{"compound": "Ba3Sn4Ge2", "space_group": "C2/m", "method": "r²SCAN", "volume [A^3/atom]": 33}
{"compound": "Ti₂ZnGeS₆", "space_group": "#62", "method": "r²SCAN+rVV10", "volume [A^3/atom]": 20}
{"compound": "delta-FeSe", "method": "r²SCAN+rVV10", "volume [A^3/atom]": 18, "measured": "volume 17.06 Å³/atom (diffraction)"}
{"compound": "SrNb2O5", "space_group": "P21", "method": "r²SCAN+rVV10", "volume [A^3/atom]": 13}
{"compound": "RhMn₃Si", "space_group": "#198", "method": "r²SCAN", "volume [A^3/atom]": 14}
{"compound": "V7O8", "space_group": "I-42m", "method": "r²SCAN", "volume [A^3/atom]": 10}
{"compound": "InNbFe₂", "space_group": "#225", "method": "r²SCAN+rVV10", "volume [A^3/atom]": 15}
{"compound": "NbCrPt5", "space_group": "I4/mmm", "method": "r²SCAN", "volume [A^3/atom]": 15}
{"compound": "Zn₂Y₂O₅", "space_group": "#33", "method": "r²SCAN", "volume [A^3/atom]": 13}
{"compound": "WSb₂Se₅", "space_group": "#1", "method": "r²SCAN+rVV10", "volume [A^3/atom]": 26}
{"compound": "ScZn2Ga", "space_group": "P3m1", "method": "r²SCAN", "volume [A^3/atom]": 17}
{"compound": "PbSr₄Te₅", "space_group": "#87", "method": "r²SCAN+rVV10", "volume [A^3/atom]": 37}
{"compound": "Ni₄HfAs₄", "space_group": "#6", "method": "r²SCAN+rVV10", "volume [A^3/atom]": 15}
{"compound": "YSm₃S₄", "space_group": "#221", "method": "r²SCAN", "volume [A^3/atom]": 22}
{"compound": "In₄Sb₃", "space_group": "#160", "method": "r²SCAN+rVV10", "volume [A^3/atom]": 32}
{"compound": "WVO₄", "space_group": "#109", "method": "r²SCAN+U", "volume [A^3/atom]": 11}
{"compound": "CaGeO₃", "space_group": "#15", "method": "r²SCAN", "volume [A^3/atom]": 13, "measured": "CaGeO3 (Pnma): volume 10.32 Å³/atom (diffraction)"}
{"compound": "TiZn₂Sr₂N₄", "space_group": "#14", "method": "r²SCAN", "volume [A^3/atom]": 15}
{"compound": "OsRhYS₅", "space_group": "#12", "method": "r²SCAN+rVV10", "volume [A^3/atom]": 18}
{"compound": "AlCu₈Ni₃Mn₄", "space_group": "#123", "method": "r²SCAN", "volume [A^3/atom]": 12}
{"compound": "Fe3GaAs2", "space_group": "R-3m", "method": "r²SCAN", "volume [A^3/atom]": 15}
{"compound": "Ti₃ScK₄Te₈", "space_group": "#166", "method": "r²SCAN", "volume [A^3/atom]": 31}
{"compound": "BeNiB", "space_group": "#62", "method": "r²SCAN", "volume [A^3/atom]": 8}
{"compound": "Cs₂SrTe₂O₇", "space_group": "#156", "method": "r²SCAN", "volume [A^3/atom]": 24}